Calculated properties

beta-TeO2 (space group Pbca, No. 61) (-4.5% (001) biaxial strain, out-of-plane dimension fixed) was studied in HSE06+D3, where its calculated band gap E_g equals 3.19 eV. Experimentally, unstrained TeO2 (Pbca) has an optical gap of 3.7 eV (optical absorption).
Within DFT-HSE06, TiCu2Al (space group Fm-3m) (on the lattice of TiIr2Al) is found to have a calculated band gap E_g of 0.00 eV.
PbSr2B3P3O15 (space group C2, No. 5) (+3% axial strain in the [100] direction) was studied in MGGAC, where its calculated band gap E_g equals 5.80 eV.
Within DFT-HSE06, In3Al3P5Sb (space group P3m1) (remark: doubtful) is found to have a calculated band gap E_g of 0.21 eV.
Within DD-RSH-CAM+SOC, Ag2Zn2AlGaS6 (space group P1) is found to have a calculated band gap E_g of 2.65 eV.
Within GLLB-SC, PtZr2S4Se2 (space group Cm, No. 8) is found to have a calculated band gap E_g of 1.53 eV.
scheelite-type ErAsO4 (using the GdAsO4 cell parameters) was studied in DFT-HSE06, where its calculated band gap E_g equals 5.53 eV.
the tungsten carbide WC2 (space group R-3m, No. 166) (using the WB2 cell parameters) was studied in DFT-HSE06, where its calculated band gap E_g equals 0.00 eV.
the Eu-Ni-In compound EuNi2In2 (space group C2/m, No. 12) was studied in TASK, where its calculated band gap E_g equals 0.00 eV.
In4Se3 (space group Pnnm) was studied in DFT-HSE06, where its calculated band gap E_g equals 0.75 eV. When In4Se3 (Pnnm) is measured, the band gap is 0.65 eV (approximate).
Ga4S4TeSe (space group Cm, No. 8) (using the Al4S4TeSe cell parameters) was studied in rev-vdW-DF2, where its calculated band gap E_g equals 0.00 eV.
the Sc-Ta-Ga compound ScTa2Ga4 (space group I4/mmm, No. 139) was studied in DFT-HSE06, where its calculated band gap E_g equals 0.00 eV.
C22H14N2 (space group P2_1/c, No. 14) (at 4.5 GPa) was studied in rVV10, where its calculated band gap E_g equals 1.84 eV.
La2HfScGa4 (space group P4/mmm) was studied in DFT-PBEsol, where its calculated band gap E_g equals 0.00 eV.
Within DD-RSH-CAM, 2H-WTe2 (space group P6_3/mmc, No. 194) (at 3 GPa) is found to have a calculated band gap E_g of 1.00 eV. Measurements on WTe2 (1T', 6-layer polytype) find a band gap of 0.06 eV (quantum spin Hall monolayer on bilayer graphene/6H-SiC, scanning tunneling spectroscopy).
the Co-Ga-Al compound Co4Ga3Al (space group R-3m, No. 166) (at 4.5 GPa) was studied in DFT-PBEsol, where its calculated band gap E_g equals 0.00 eV.